PET-OMat-S+D3(BJ) (machine-learned potential) run on C16H11ClO (space group P1), uniaxial [010] strain of +1.5% finished: volume per atom = 10.0 Å³ per atom; vs observed: unstrained C16H11ClO (P1): volume = 10.22 Å³/atom (100 K, diffraction)
PBEsol run on BaYPt4 (space group F-43m) finished: volume per atom = 19.3 Å³ per atom
r2SCAN run on Ti2ZnN (space group Cmcm) finished: volume per atom = 12.6 Å³ per atom
r2SCAN run on V2TaNbO8 (space group Cmm2), FM ordering finished: volume per atom = 11.0 Å³ per atom
PBEsol+SOC run on uranium boron carbide (space group Cmcm), biaxially strained by +2.4% in the (001) plane finished: volume per atom = 11.9 Å³ per atom
HSE06+D3 run on C3H12GaN (space group R3m), at p = 4 GPa finished: volume per atom = 7.5 Å³ per atom; vs observed: C3H12GaN (R3m) at ambient pressure: volume = 9.78 Å³/atom (150 K, diffraction)
optB88-vdW run on 1T-platinum disulphide (space group P-3m1) finished: volume per atom = 19.1 Å³ per atom; vs observed: volume = 18.26 Å³/atom (diffraction)
LDA run on FeCo2Ni (space group I-4m2), biaxially strained by -0.8% in the (001) plane finished: volume per atom = 10.1 Å³ per atom